Computed values

Formula & Space group & System & Theory & Remark & Result & experimental value \\
\hline
Mo$_4$SSe$_6$Te & Pm, no. 6 & neutral molybdenum vacancy (site 3 of 4), 24-atom host supercell, chemical potentials taken from the elemental phases & HSE06+D3(BJ) & doubtful: it includes the strain energy of another functional's geometry & E$_f$ 5.27 eV & - \\
Fe$_2$LiKCs$_4$F$_{12}$ & R$\bar{3}$m, no. 166 & manganese-for-iron substitution, substitution level 1/4 & r2SCAN & - & lattice parameter a 6.353 angstrom; lattice constant c 30.84 angstrom; average distance from the dopant site to its 6 nearest neighbors 1.944 angstrom; relative change in volume per atom 0.038 % & - \\
ordered Ga$_{0.5}$Al$_{0.5}$Cl$_2$ & P2$_1$/c, no. 14 & (001)-oriented surface, 4.7 Å thick film & HSE06 & - & electron affinity χ 2.14 eV & - \\
Sn$_2$IrEu & Cmcm, no. 63 & (001)-oriented surface, 7.5 Å thick film & PBEsol & - & average nearest-neighbor distance 2.753 angstrom; height difference between the highest and lowest nuclei in the film 6.585 angstrom; shortest nearest-neighbor distance 2.662 angstrom & - \\
IrRuSrSi$_2$ & I$\bar{4}$m2, no. 119 & (100)-oriented surface, 12.5 Å thick film & r2SCAN & - & theoretical band gap 0.00 eV & - \\
SnZrHf$_2$S$_8$ & C2/m, no. 12 & 2D sheet, 2-layer & r2SCAN+D3(BJ)-ATM+SOC & - & m$_e$* 0.39 m0 & - \\
InAu$_2$ & I4/mcm, no. 140 & (101)-oriented surface, 6.8 Å thick film & r2SCAN & - & surface energy σ 0.66 J m-2 & - \\
NpOSe & P4/nmm, no. 129 & (100)-oriented surface, 7.6 Å thick film & SOGGA & - & largest single-site spin moment (m$_{max}$) 3.322 Bohr magnetons & - \\
InAg$_2$BaSe$_4$ & I$\bar{4}$2m, no. 121 & (100)-oriented surface, 7.2 Å thick film & r2SCAN+D3(BJ)-ATM+SOC & doubtful: it includes the strain energy of another functional's geometry & surface energy σ 0.49 J m-2 & - \\
SnPt2SSe5 & P3m1 & neutral Pt vacancy (next to 3 S and 3 Se), 36-atom cell & r2SCAN+D3(BJ) & - & avg. 1NN radial relaxation around the defect (+ outward, − inward) 0.065 angstrom; maximum atomic displacement in the host lattice 0.398 angstrom & - \\
InAu$_5$Cu$_3$ & Imm2, no. 44 & - & SOGGA & - & density of states N(E) averaged over approximately E$_F$ ± 0.4 eV 0.314 states/eV per atom; energy of mixing ΔE$_{mix}$ (reference states: Cu$_8$In and Au$_8$In, both in space group I4/mmm) -24.38 meV/atom & - \\
Cr$_{23}$C$_6$ & Fm$\bar{3}$m, no. 225 & - & r2SCAN & - & ΔE$_f$ 0.10 eV atom⁻¹ & formation enthalpy = -289.9 kJ/mol (298 K, adiabatic oxygen combustion calorimetry) \\
Fe$_4$TiMg & F$\bar{4}$3m, no. 216 & neutral titanium vacancy, supercell size: 24 atoms & PBEsol+DMFT & - & largest paramagnetic-state d-shell local moment at long times 1.461 Bohr magnetons; maximum equal-time d-shell moment 2.208 Bohr magnetons & - \\
PtCo$_4$Fe & - & (10$\bar{1}$0) slab, about 10 Å thick, with manganese in place of the outermost cobalt & PBEsol+DMFT & - & largest paramagnetic-state d-shell local moment at long times 3.823 Bohr magnetons; maximum equal-time d-shell moment 3.927 Bohr magnetons & - \\
AgRuY$_2$C & P4/mmm, no. 123 & zirconium-for-yttrium substitution, substitution level 1/12 & r2SCAN & - & lattice parameter a 4.958 angstrom; lattice constant c 3.873 angstrom; average distance from the dopant site to its 2 nearest neighbors 2.377 angstrom; relative change in volume per atom -1.239 % & - \\
LiYPo2 & R-3m & (11-20) surface, 13.1 Å film & rev-vdW-DF2 & doubtful: it includes the strain energy of another functional's geometry & surface energy σ 0.65 J m-2 & - \\
ZnW$_2$Ti$_3$ & - & (110) slab, ≈9-Å-thick layer & PBEsol+DMFT & - & largest paramagnetic-state d-shell local moment at long times 0.281 Bohr magnetons; maximum equal-time d-shell moment 1.683 Bohr magnetons; quasiparticle mass renormalisation 1.121 & - \\
YPdZnGe2 & I-4m2 & Cu substituting for Pd, 1 in 5 & r2SCAN+SOC & - & substitutional energy 1.03 eV & - \\
Cu$_3$PtY$_4$ & Pmm2, no. 25 & - & vdW-DF2 & - & density of states N(E) averaged over approximately E$_F$ ± 0.4 eV 0.836 states/eV per atom & - \\
Al$_6$RhIr$_5$ & Cmmm, no. 65 & - & SevenNet-0 (machine-learned potential) & - & G$_{Hill}$ 35.65 GPa; Hill Young's modulus E$_H$ 101.7 GPa; Poisson's ratio ν$_H$ in the Hill approximation 0.426; longitudinal sound velocity v$_l$ (polycrystalline) 4.731 km/s; v$_t$ (polycrystal) 1.698 km/s; Debye temperature (elastic) 239.9 K & - \\
RhTi$_3$Hf$_2$ & R$\bar{3}$m, no. 166 & neutral titanium vacancy, supercell size: 24 atoms & HSE03 & - & density of states N(E) averaged over approximately E$_F$ ± 0.4 eV 1.042 states/eV per atom & - \\
Mn4GeS8 & - & (001) film, about 14 Å thick (on the ordered crystal's own axes), with O for the outermost S & PBEsol & - & vacuum work function 4.57 eV & - \\
1T-SiTe$_2$ & P$\bar{3}$m1, no. 164 & copper-for-silicon substitution, substitution level 1/9 & HSE06 & - & density of states N(E) averaged over approximately E$_F$ ± 0.4 eV 0.321 states/eV per atom & - \\
RhIrLaAs$_2$ & P4/nmm, no. 129 & - & OFR2 & - & density of states N(E) averaged over approximately E$_F$ ± 0.2 eV 0.701 states/eV per atom & - \\